Q: What does LDA give for As4Ta3W (No. 5)?
A: The density of states within about 0.2 eV of the Fermi level is 0.433 states/eV per atom.

Task: estimate the PBEsol result for CuGaMn (No. 194) (+2.4% biaxial strain in the (11-20) plane).
Answer: lowest optical phonon at the zone centre (negative if imaginary) 65.23 cm⁻¹

Q: What does LDA give for Xe (xenon) (No. 194) (at 1.5 GPa)?
A: The volume is 43.3 Å³ per atom.

Q: What does PET-OMat-S (machine-learned potential) give for AlGa3N3P (No. 160)?
A: The shear modulus (Hill average) is 80.28 GPa, the Young's modulus (Hill average) is 200.2 GPa, the elastic constant C11 is 256.7 GPa, the elastic constant C12 is 81.67 GPa, the elastic constant C13 is 58.54 GPa and the elastic constant C33 is 274.6 GPa.

Q: What does PBEsol give for Au4GaHg3Mg4 (No. 215)?
A: The lowest optical phonon at the zone centre (negative if imaginary) is 43.44 cm⁻¹.

Q: What does LDA give for AlSc6Sn (No. 123) (remark: doubtful: it includes the strain energy of another functional's geometry)?
A: The formation energy is -0.36 eV per atom.

Q: What does HSE06 give for TaGe2 (tantalum digermanide) (No. 139)?
A: The volume is 16.0 Å³ per atom.
As measured, TaGe2 (P6222) has a volume of 15.79 Å³/atom (diffraction).

Task: estimate the SOGGA11 result for Al5Nb (No. 38).
Answer: volume 16.7 Å³ per atom

Task: estimate the HSE06 result for AgCu3 (No. 47) (remark: doubtful).
Answer: mean Fermi velocity 12.87 10⁵ m/s

Q: What does PBEsol give for CdGeK2O4 (No. 82) (remark: doubtful)?
A: The hole mass (harmonic mean over directions) is 4.988 m_e.

Task: estimate the HSE12 result for Ag2CdGeSe2Te2 (No. 5) (+0.75% biaxial strain in the (100) plane).
Answer: computed band gap 0.99 eV

Q: What does HSE06 give for Ba2FeGa (R3m)?
A: The largest spin moment on one atom is 2.930 μB.

Task: estimate the TASK result for B2BiKO6 (No. 148) (remark: doubtful).
Answer: mean electron effective mass 1.42 electron masses

Task: estimate the PBEsol result for CsRbV2N4 (F-43m) (remark: doubtful).
Answer: static dielectric constant 53.7

Task: estimate the r2SCAN result for C6HfSi2Ti3 (No. 156).
Answer: lattice constant a 3.286 Å, lattice constant c 16.18 Å, density 4.941 g/cm³ and mean distance to the nearest neighbour 1.972 Å

Q: What does PBEsol give for Al2In3N5 (No. 119)?
A: The formation energy is -0.52 eV per atom.

Task: estimate the GW (G₀W₀@PBEsol) result for N9Sb (No. 148) (at 8 GPa).
Answer: computed band gap 3.30 eV

Task: estimate the PBEsol result for MoO6TiV2 (No. 146) (-1.2% biaxial strain in the (11-20) plane).
Answer: largest spin moment on one atom 1.252 μB, energy relative to the unstrained cell 2.016 meV/atom and mean in-plane stress, positive in tension -2.421 GPa

Task: estimate the r²SCAN+SOC result for RuBr3 (ruthenium(III) bromide) (No. 12).
Answer: largest spin moment on one atom 0.790 μB and largest orbital moment on one atom, in size 0.176 μB
In experiments on RuBr3 (BiI3-type honeycomb, R-3), the ordered moment is 0.74 μB (for Ru, 3 K, neutron powder diffraction).

Task: estimate the r2SCAN result for Ag2K2S4Ti (No. 21) (remark: doubtful).
Answer: mean electron effective mass 0.89 electron masses

Task: estimate the HSEsol result for OSc6Zn2 (No. 225).
Answer: Poisson's ratio (Hill average) 0.214, longitudinal speed of sound in a polycrystal 6.219 km/s, transverse speed of sound in a polycrystal 3.750 km/s and elastic Debye temperature 468.7 K

Q: What does HISS+SOC give for Al2AsGa2Sb3 (No. 156)?
A: The computed band gap is 0.67 eV.

Q: What does optB86b-vdW give for Na6Po2Te (No. 71)?
A: The computed band gap is 1.51 eV.

Task: estimate the mBEEF result for TaTe2 (tantalum ditelluride) (No. 160).
Answer: density of states within about 0.2 eV of the Fermi level 0.860 states/eV per atom and mean Fermi velocity 2.783 10⁵ m/s

Q: What does HSE06 give for C2GeSi5 (No. 25) (+1.2% uniaxial strain along [100])?
A: The lowest optical phonon at the zone centre (negative if imaginary) is 105.7 cm⁻¹.

Q: What does AM05 give for CuGa2LaZn (No. 119)?
A: The formation energy is -0.50 eV per atom.

Q: What does LDA give for CsSbCl6 (R-3)?
A: The bulk modulus is 20 GPa.

Q: What does HSE12s give for SrCO3 (R3m)?
A: The lowest optical phonon at the zone centre (negative if imaginary) is 95.05 cm⁻¹.

Task: estimate the rVV10 result for Ga2Se2S (Cm) (-4.5% biaxial strain in the (100) plane).
Answer: lowest optical phonon at the zone centre (negative if imaginary) 20.07 cm⁻¹

Q: What does r2SCAN give for C2Zr3 (No. 160)?
A: The computed band gap is 0.00 eV.

Task: estimate the PET-OMAD-S (machine-learned potential) result for La2SbSe (No. 166).
Answer: lowest optical phonon at the zone centre (negative if imaginary) 105.5 cm⁻¹

Q: What does r2SCAN give for GaO6Y3 (No. 146)?
A: The bulk modulus is 156 GPa.